{"formula": "Na16Hg3Te8", "sg": "R-3m", "case": "(01-18) surface", "xc": "DFT (r2SCAN)", "E_surf [J m-2]": 0.21}
{"formula": "iron aluminum silicide (Fe4AlSi3)", "sg": "P4/mmm", "case": "H_i center", "xc": "DFT (r2SCAN)", "H binding energy (one added atom) [eV]": -1.03, "volume occupied by a single inserted H atom [Å³]": 2.9, "M_tot(host cell + one H atom) − M_tot(host cell) [Bohr magnetons]": 0.00}
{"formula": "tungsten silicide (W2Si)", "sg": "Fddd", "xc": "DFT (r2SCAN)", "formation energy per atom [eV/atom]": -0.15}
{"formula": "YBiSc2(BO3)4", "sg": "P1", "xc": "hybrid DFT (HSE06)", "calculated minimum vertical gap between the valence and conduction bands [eV]": 5.52, "calculated fundamental gap including spin–orbit effects [eV]": 4.55}
{"formula": "Ga2AlGe3As3O18", "sg": "P312", "xc": "r2SCAN+rVV10", "splitting between the lowest and next conduction bands at the conduction band minimum [eV]": 1.74, "closest approach in energy of the top valence band to the next lower band around the VBM [eV]": 0.04, "mh* along the lightest direction [m₀]": 0.81, "hole effective mass in the heaviest direction [m₀]": 11.35, "energy separation between the VBM and the opposite-spin valence band edge [eV]": 0.00, "vertical energy spacing from the valence band edge to the next band below [eV]": 0.18}
{"formula": "RaBaAlNbO6", "sg": "F-43m", "xc": "hybrid DFT (HSE06)", "calculated VBM–CBM gap [eV]": 4.50}
{"formula": "Lu7HfW11SbO48", "sg": "P1", "xc": "DFT (r2SCAN)", "magnetic moment per atom [Bohr magnetons per atom]": 0.00}
{"formula": "scandium nickel antimonide (ScNi4Sb2)", "sg": "P42/mnm", "xc": "DFT (PBEsol)", "formation energy per atom [eV/atom]": -0.41}
{"formula": "yttrium niobium selenide (YNb4Se8)", "sg": "P63/mmc", "xc": "r2SCAN+rVV10", "G [GPa]": 42, "Young modulus [GPa]": 104}
{"formula": "KBaScMoO6", "sg": "P42/mmc", "xc": "DFT (r2SCAN)", "volumetric mass density [g/cm^3]": 5.18, "decomposition energy ΔEd (compound minus competing phases) [meV/atom]": 38, "cohesive energy (E_coh) [eV/atom]": 5.83}
{"formula": "Cs8Sn7PoI8O48", "sg": "C2", "xc": "r2SCANh", "calculated VBM–CBM gap [eV]": 1.99}
{"formula": "CaLa7Bi7TeO32", "sg": "P2", "xc": "DFT (r2SCAN)", "G [GPa]": 52, "Young modulus [GPa]": 135}
{"formula": "Ni2GeAs2TeO12", "sg": "P312", "xc": "hybrid DFT (HSE06)", "site magnetic moment (max.) [Bohr magnetons]": 1.77, "μ0M [T]": 0.00, "energy advantage of parallel spin alignment over the best alternative arrangement [meV per magnetic atom]": -5}
{"formula": "GdSc22CrTe12S24", "sg": "Pmm2", "xc": "r2SCAN+rVV10", "G [GPa]": 34, "Young modulus [GPa]": 84}
{"formula": "Nd-Zn-Al compound NdZnAl3", "sg": "I4mm", "xc": "DFT (r2SCAN)", "cell volume per atom [Å3/atom]": 19.6}
{"formula": "ordered inverse spinel magnesium orthostannate", "sg": "P4122", "xc": "a hybrid's calculation of manganese's light (HSE06 ΔSCF on r2SCAN+U's structure, scaled to measurement)", "Mn²⁺ photoluminescence (PL) energy [eV]": 2.41}